- Ga3Al3B2P8 in R3m: PBEsol bulk modulus B0 96 GPa
- In3NP2 in Imm2: LDA E_form -0.13 eV/atom
- Li4OI2 in I4/mmm: r²SCAN cell volume per atom 18.8 Å^3/atom
- PtSiS in Pca2_1, at p = 5 GPa: PBEsol (remark: without LO-TO splitting) highest optical phonon frequency at Γ 459 1/cm
- BaHOAt in C2/m: PET-MAD-S 1.6 (machine-learned potential) elastic-constant Debye temperature TD 113.9 K
- NiAs-type AlAs in P63/mmc, +1% uniaxial strain along [0001]: LDA lowest optical phonon frequency at Γ (imaginary shown as negative) 156.5 1/cm
- RbCdClBr2 in P2_1/m: MACE-MPA-0 (machine-learned potential) cell volume per atom 34.6 Å^3/atom
- Ag2ThAu2Se4 in C2/m: PBEsol (remark: without LO-TO splitting) highest optical phonon frequency at Γ 182 1/cm
- Al3SeS in P2/m: r2SCAN+SOC cell volume per atom 20.5 Å^3/atom
- Ga2AlTe3 in C2/m, [010] axis strained uniaxially by -2.4%: r2SCAN+D3(BJ) lowest optical phonon frequency at Γ (imaginary shown as negative) 42.71 1/cm
- HfAuAl in F-43m: PBEsol electron effective mass 0.31 m_e
- rock salt TiC in Fm-3m, [110] axis strained uniaxially by +0.5%: LDA cell volume per atom 9.7 Å^3/atom [measured: unstrained TiC (Fm-3m): volume 10.13 Å³/atom (diffraction)]
- CoSnSi in P2_1/m: PBEsol crystallographic density Dx 7.355 g/cm^3, mean nearest-neighbour distance 2.416 angstrom, lattice constant a 4.539 angstrom, length of lattice vector b 4.016 angstrom, length of lattice vector c 5.301 angstrom, lattice parameter β (conventional cell) 106.0 deg
- SnGe2Te6 in C2/c: PBEsol cell volume per atom 33.6 Å^3/atom
- ZrTaW8 in P-1: r²SCAN cell volume per atom 16.5 Å^3/atom
- Cu6SnSb in Fm-3m: mBEEF average DOS within approximately ±0.2 eV of the Fermi level 0.253 states/eV per atom
- Mo4ZnGeC2 in P-6m2: HSE06 average DOS within approximately ±0.2 eV of the Fermi level 0.375 states/eV per atom
- Sc2InC in R3m: r²SCAN average DOS within approximately ±0.2 eV of the Fermi level 0.421 states/eV per atom, mean magnitude of the group velocity on the Fermi surface 3.798 10⁵ m/s
- Sc2Zr2FeRuCo2 in I4mm, +2.4% biaxial strain in the (001) plane, other dimensions held: PBEsol lowest optical phonon frequency at Γ (imaginary shown as negative) 104.0 1/cm
- Ba3As2Bi in P-62m: WC (remark: doubtful: the gap is so narrow that the bands may be crossed or inverted) calculated minimum direct band gap 0.309 eV
- Rb3CdH5 in I4/mcm, +1.6% biaxial strain in the (001) plane: r²SCAN lattice constant a 8.086 angstrom, length of lattice vector c 12.01 angstrom, crystallographic density Dx 3.163 g/cm^3, mean nearest-neighbour distance 2.323 angstrom, shortest Rb nearest-neighbour distance 2.898 angstrom, maximum distance from Rb to its first-shell neighbors 3.365 angstrom
- zinc blende ZnSe in F-43m, [111] axis strained uniaxially by -3%: r²SCAN lattice constant a 5.638 angstrom, crystallographic density Dx 5.355 g/cm^3, mean nearest-neighbour distance 2.425 angstrom, shortest Zn nearest-neighbour distance 2.425 angstrom, maximum distance from Zn to its first-shell neighbors 2.447 angstrom, strain averaged over the two transverse directions 0.766 % [measured: unstrained ZnSe (sphalerite, F-43m): density 5.28 g/cm³; unstrained ZnSe (zincblende, F-43m): a = 5.67 Å (300 K)]
- Hf4AsGaN2 in P-6m2: HSE06 average DOS within approximately ±0.2 eV of the Fermi level 0.283 states/eV per atom
- GeC in R-3m, (10-10)-plane biaxial strain: +3%, cell clamped out of plane: WC elastic strain energy 26.17 meV/atom, avg. in-plane stress (+ = tension) 11.22 GPa
- In3GaSe3S in R3m, at 2 GPa: r2SCAN+D3(BJ) cell volume per atom 25.9 Å^3/atom
- C2BiO3 in C2/m: rVV10 (remark: doubtful: two programs disagree under rVV10) lowest optical phonon frequency at Γ (imaginary shown as negative) 52.68 1/cm
- BaIr2Sb2 in I4/mmm: HSE06 lowest optical phonon frequency at Γ (imaginary shown as negative) 72.36 1/cm
- Ca2MgH6 in P-3m1: PBEsol bulk modulus B0 55 GPa
- RhIn2 in I4/mcm: HSE03 calculated bandgap 0.00 eV
- LiAg2Ga3O6 in C2/m: SevenNet-l3i5 (machine-learned potential) Voigt–Reuss–Hill shear modulus 37.94 GPa, Young's modulus (Voigt–Reuss–Hill average) 103.5 GPa, highest phonon frequency at q = 0 for the cell used in the calculation 639.8 1/cm, isotropic Poisson ratio (VRH) 0.364, speed of sound (longitudinal, polycrystalline) 5.433 km s⁻¹, polycrystalline shear wave velocity 2.515 km s⁻¹
- Sc6OsRu3Au2 in I4mm: PBEsol cell volume per atom 16.8 Å^3/atom
- HgPbSe2 in Cm, at p = 4 GPa: r²SCAN cell volume per atom 26.7 Å^3/atom